With PBEsol, we obtain for PbVGe2 [P-4m2] (on the lattice of PbSiGe2) an electronic DOS in a window of about ±0.2 eV centered on the Fermi energy of 0.760 states/eV per atom, a mean magnitude of the group velocity on the Fermi surface of 3.027 10⁵ m/s, a spin polarization P close to the Fermi level of 42.15 % and a largest atomic spin magnetic moment of 0.638 μ_B.
Calculations on thiospinel iron indium sulfide (spin-polarized, FM) with HSE03 yield a net magnetization of 0.57 Bohr magnetons per atom.
Calculations on Ta2Nb2CN3 [P4/mmm] (at 2 GPa) with PET-OMat-S (machine-learned potential) yield a volume of 10.9 Å3/atom.
Calculations on thortveitite-type magnesium pyroarsenate ((001)-plane biaxial strain: -2%) with PBE yield a volume of 12.0 Å3/atom. When unstrained Mg2As2O7 (C2/m) is measured, the volume is 11.77 Å³/atom (diffraction).